Compound; Symmetry; Case; Functional; Remark; Result; experiment
MnK2I5Cl; I4mm, no. 107; -; DFT (LDA); doubtful: it includes the strain energy of another functional's geometry; formation energy referenced to the Fm-3m phases of K2MnCl6 and K2MnI6 10.29 meV atom⁻¹; -
BeO (beryllium oxide); P6_3/m, no. 176; (0001) face, 6.9 Å film; DFT-PBEsol; -; electron affinity (EA) 1.61 eV; BeO (P63mc): electron affinity 1.5 eV
Cu3BeSe2Te2; C2, no. 5; -; DFT (r2SCAN); -; "reflectivity R(λ = 589 nm) 61.40 %; RI at 589 nm 0.437; extinction coefficient k at 589 nm 1.570; RI at 193 nm 1.840; extinction coefficient k at 193 nm 1.744"; -
CuCaF6; R-3, no. 148; neutral hydrogen in an interstitial position, 32-atom cell; DFT (LDA); -; "density of states within about 0.4 eV of the Fermi energy 0.357 states/eV per atom; electron spin polarization in an energy window around EF 51.46 %; net μ_spin per cell 4.973 Bohr magnetons; largest local spin magnetic moment μ_spin 0.602 Bohr magnetons"; -
defect chalcopyrite manganese gallium selenide; -; germanium atom occupying a gallium lattice site (site 2 of 2), 10% Ge; DFT-PBEsol; -; "net μ_spin per cell 24 Bohr magnetons; largest local spin magnetic moment μ_spin 4.180 Bohr magnetons"; -
Ga3PdSr2 (11-20); P-6m2, no. 187; 8.7 Å film; DFT (LDA); -; density of states within about 0.2 eV of the Fermi energy 0.733 states/eV per atom; -
AlZn3Cu4Ca2; P-4m2, no. 115; -; r²SCAN+rVV10; -; density of states within about 0.4 eV of the Fermi energy 0.427 states/eV per atom; -
In3Ga3B2As8; Pm; Mg substituting for In (site 1 of 3), 1 in 6; DFT (r2SCAN); doubtful; substitution energy E_sub -0.28 eV; -
Cu2CaO4; I4_1/a, no. 88; -; HSEsol; -; "calculated widest band gap in the vicinity of the Fermi level 2.141 eV; calculated energy gap between occupied and unoccupied states 2.141 eV"; -
rosiaite-type manganese antimonate; -; -; hybrid DFT (HSE06); -; largest local spin magnetic moment μ_spin 4.531 Bohr magnetons; MnSb2O6 (P321): ordered moment 4.12 μB (for Mn, 6 K, neutron powder diffraction)
Al6As5Sb; C222, no. 21; neutral vacant aluminum site (next to 3 As and 1 Sb), 24-atom cell, from the pure elements; hybrid DFT (HSE06); doubtful: it includes the strain energy of another functional's geometry; defect formation enthalpy ΔHf 4.20 eV; -
MoIr8; I4/mmm; -; DFT-PBEsol; -; "density of states within about 0.2 eV of the Fermi energy 0.781 states/eV per atom; GH 237.4 GPa; VRH-averaged elastic modulus E 588.5 GPa; c11 716.2 GPa; c12 152.4 GPa; c13 257.5 GPa"; -
Pt2Ca; P6_3/mmc, no. 194; neutral vacant platinum site (site 1 of 2), 36-atom cell, Pt-rich; DFT (r2SCAN); -; defect formation enthalpy ΔHf 1.49 eV; -
VHfO4 (100); C2/m, no. 12; 18.1 Å film; vdW-DF-cx; doubtful: it includes the strain energy of another functional's geometry; γ_surf 1.17 J/m^2; -
Zn3LaCa2 (101); P4/mmm, no. 123; 10.3 Å film; r²SCAN+SOC; doubtful: it includes the strain energy of another functional's geometry; γ_surf 0.98 J/m^2; -
PbInClI2; Cmcm, no. 63; -; rVV10; -; incompressibility 23 GPa; -
YK2SbS4; P2/m, no. 10; neutral antimony-on-sulfur antisite (next to 2 Sb and 1 Y), 32-atom cell; DFT (r2SCAN); -; "mean radial displacement of the defect's first coordination shell (positive outward) 0.006 Å; largest displacement magnitude among host-lattice atoms 0.248 Å"; -
RhFe2Ti; F-43m, no. 216; -; DFT-PBEsol; -; elastic Debye temperature θD 455.7 K; -
NbFeGe; Pnma; (010) surface, 5.7 Å film; r²SCAN+rVV10; -; density of states within about 0.2 eV of the Fermi energy 0.752 states/eV per atom; -
ScNaCs2H6; Fm-3m, no. 225; neutral sodium-on-scandium antisite, 40-atom cell; SCAN+rVV10; -; "net μ_spin per cell 2 Bohr magnetons; largest local spin magnetic moment μ_spin 0.129 Bohr magnetons"; -
Rh4NbHf5; P4/mmm, no. 123; -; DFT-PBEsol; -; minimum optical phonon frequency ω_min at the Γ point (imaginary modes negative) 41.02 cm⁻¹; -
Ir2MnHf; Fm-3m, no. 225; -; PBEsol+DMFT; -; "max. long-lived d moment (PM state) 4.017 Bohr magnetons; max. d-shell μ_inst 4.109 Bohr magnetons"; -
monoclinic dicopper tin trisulfide; -; bismuth atom occupying a sulfur lattice site (site 3 of 3), 1 in 18; hybrid DFT (HSE06); -; substitution energy E_sub 2.54 eV; -
MoV2; -; (110) surface slab, about 11 Å thick; BEEF-vdW; -; density of states within about 0.2 eV of the Fermi energy 1.073 states/eV per atom; -